| compound | space group | system | experiment | functional | remark | volume [Å³ per atom] |
|---|---|---|---|---|---|---|
| AuCuZn2 | Pmmn | - | AuCuZn2 (Fm-3m): volume = 14.26 Å³/atom (diffraction) | r2SCAN | - | 14.1 |
| Sr2CN2F2 | P-3m1 | uniaxial [1-100] strain of +1% | - | PBEsol | - | 16.6 |
| beta-InSe | - | - | - | r2SCAN+D4 | - | 29.9 |
| Ti3Ir | Immm | - | Ti3Ir (Pm-3n): volume = 15.71 Å³/atom (diffraction) | PBEsol | - | 15.2 |
| Hg4Mg2TeSSe4 | C2/m | - | - | r2SCAN | - | 23.3 |
| AgPdY2 | P4/mmm | - | - | MACE-MPA-0 (machine-learned potential) | - | 23.1 |
| C11b Cr2Al | I4/mmm | -1% uniaxial strain along [100] | - | HSE12 | - | 12.1 |
| InGa3N3Sb | P3m1 | - | - | HSE06 | - | 16.5 |
| MgCd5Se6 | C222 | - | - | MACE-MPA-0 (machine-learned potential) | - | 29.7 |
| VMoSi3Ge | Cm | - | - | vdW-DF2 | - | 14.7 |
| SrNiAu2 | R3m | - | - | PET-OMat-S (machine-learned potential) | - | 22.9 |
| MnZrBa2O6 | Fm-3m | - | - | HISS | not the ground state | 12.9 |